Simulation summary

Q: What does SCAN give for AlInAs2 (space group P4/mmm, No. 123)?
A: The density of states within about 0.2 eV of the Fermi level is 0.333 states/eV per atom and the mean Fermi velocity is 9.916 10⁵ m/s.

Q: What does GW (G0W0 from PBE) give for Cu2InGaO4 (space group P-3m1, No. 164)?
A: The calculated band gap is 1.43 eV.

Q: What does rSCAN give for Ta3Nb3C2N4 (space group P-3m1, No. 164)?
A: The density of states within about 0.4 eV of the Fermi level is 0.406 states/eV per atom.

Task: estimate the LDA result for CuTlO2 (space group P63/mmc, No. 194) (remark: doubtful: it includes the strain energy of another functional's geometry).
Answer: formation energy -0.75 eV/atom

Task: estimate the PBEsol result for K3CoF6 (potassium hexafluorocobaltate(III)) (space group Fm-3m, No. 225) (biaxial ε_∥ = +4.5%, (001) plane).
Answer: volume 17.8 Å³/atom

Q: What does PBE+U give for Mn2NiMoO6 (space group R3, No. 146)?
A: The volume is 11.3 Å³/atom.

Task: estimate the PBEsol+D3 result for MgCd3S2Se2 (space group P3m1).
Answer: lowest optical phonon at the zone centre (negative if imaginary) 19.07 cm⁻¹

Q: What does LDA give for GeSi2N4 (space group Pm, No. 6) ([010] axis strained uniaxially by +1%)?
A: The volume is 11.0 Å³/atom.

Task: estimate the CHGNet 0.3.0 (machine-learned potential) result for an atomically thin sheet of W3S4Se2 (both in-plane lattice constants changed by -1.2%).
Answer: energy relative to the unstrained cell 3.454 meV/atom and mean in-plane stress, positive in tension -1.622 N/m

Q: What does MACE-MPA-0 (machine-learned potential) give for HfSnS4 (space group Imma, No. 74) (biaxial ε_∥ = -1.5%, (010) plane)?
A: The energy relative to the unstrained cell is 3.130 meV/atom and the mean in-plane stress, positive in tension is -1.417 GPa.

Q: What does PBEsol give for Cu2CoSnS4 (space group Fmm2)?
A: The largest spin moment on one atom is 1.819 μB.

Task: estimate the PBE result for WIn2B2 (space group Imm2, No. 44).
Answer: density of states within about 0.2 eV of the Fermi level 0.328 states/eV per atom

Task: estimate the PBEsol result for AlTa2C3 (space group Cmcm, No. 63).
Answer: volume 10.6 Å³/atom

Q: What does MACE-MPA-0 (machine-learned potential) give for In4AlP3As2 (space group R3m, No. 160) (biaxial ε_∥ = -2.4%, (0001) plane)?
A: The volume is 25.7 Å³/atom.

Q: What does PBEsol give for wurtzite AlSb (space group P63mc)?
A: The volume is 29.3 Å³/atom.
Measurements on AlSb (F-43m) find a volume of 28.86 Å³/atom (diffraction).

Q: What does r2SCAN+rVV10 give for SnSi5C6 (space group P3m1, No. 156)?
A: The calculated smallest direct gap is 2.746 eV.

Task: estimate the rev-vdW-DF2 result for GaBNAs (space group P3m1, No. 156) (1 GPa).
Answer: change in volume -2.412 %

Task: estimate the PBE result for trigonal selenium (space group P3221, No. 154).
Answer: density 4.470 g/cm³, mean distance to the nearest neighbour 2.405 Å, lattice constant c 5.052 Å and mean distance from the Se site to its 2 nearest neighbours 2.405 Å
In the lab, it shows a density of 4.79 g/cm³ (metallic, 298 K) and a = 4.36, c = 4.96 Å (γ).

Q: What does r2SCAN give for PbRhPAs (space group P3m1, No. 156)?
A: The formation energy is -0.07 eV/atom.

Task: estimate the EAM (force field) result for TiMo (space group Cmmm, No. 65) (biaxial ε_∥ = +1%, (001) plane) (remark: doubtful: it relaxed to a cell whose proportions differ from the given one's by over 8%).
Answer: energy relative to the unstrained cell 3.328 meV/atom and mean in-plane stress, positive in tension 3.176 GPa

Task: estimate the PBEsol result for MnFe7B4 (space group Cmm2) (+2.4% biaxial strain in the (001) plane, other dimensions held).
Answer: mean distance to the nearest neighbour 2.146 Å, shortest distance from Mn to its first shell of neighbours 2.179 Å and longest distance from Mn to its first shell of neighbours 2.702 Å

Q: What does AM05 give for CsLiCrO4 (space group F-43m)?
A: The calculated smallest direct gap is 2.840 eV.

Task: estimate the r2SCAN result for a sheet of NbMoTe4.
Answer: work function 5.00 eV

Task: estimate the PET-OMAD-S (machine-learned potential) result for ZrMoN2 (space group P3m1) (remark: without LO-TO splitting).
Answer: highest zone-center phonon frequency 733 cm-1

Q: What does PBE give for Si2GeO6 (space group C2, No. 5) (biaxial ε_∥ = -1.6%, (010) plane)?
A: The energy relative to the unstrained cell is 2.283 meV/atom and the mean in-plane stress, positive in tension is -1.707 GPa.

Task: estimate the SevenNet-l3i5 (machine-learned potential) result for Fe3NiB4 (space group Imm2, No. 44).
Answer: formation energy -0.36 eV/atom

Q: What does LDA give for AlBSb2 (space group Pmma)?
A: The calculated band gap is 0.00 eV.

Task: estimate the PET-OMat-S (machine-learned potential) result for ScTaMn4 (space group P-6m2, No. 187).
Answer: volume 13.4 Å³/atom

Task: estimate the PBEsol result for LaLuO3 (lanthanum lutetium oxide) (space group P21/m, No. 11) (biaxial ε_∥ = +2%, (001) plane) (remark: doubtful).
Answer: mean electron effective mass 1.34 m_e

Q: What does PET-OMat-S (machine-learned potential) give for TiWAl2 (space group Pmmm, No. 47)?
A: The lowest optical phonon at the zone centre (negative if imaginary) is -69.99 cm⁻¹.

Q: What does PBEsol give for AuGa2 (space group I4/mcm)?
A: The volume is 17.6 Å³/atom.
Measurements on AuGa2 (Fm-3m) find a volume of 18.57 Å³/atom (diffraction).

Task: estimate the r2SCAN result for In3As2Sb (space group Cm, No. 8) (ordered Cm structure with 50% unlike-atom pairs).
Answer: density 5.557 g/cm³, mean distance to the nearest neighbour 2.675 Å, lattice constant a 22.98 Å, lattice constant b 4.433 Å, lattice constant c 7.668 Å and β of the conventional cell 109.4 °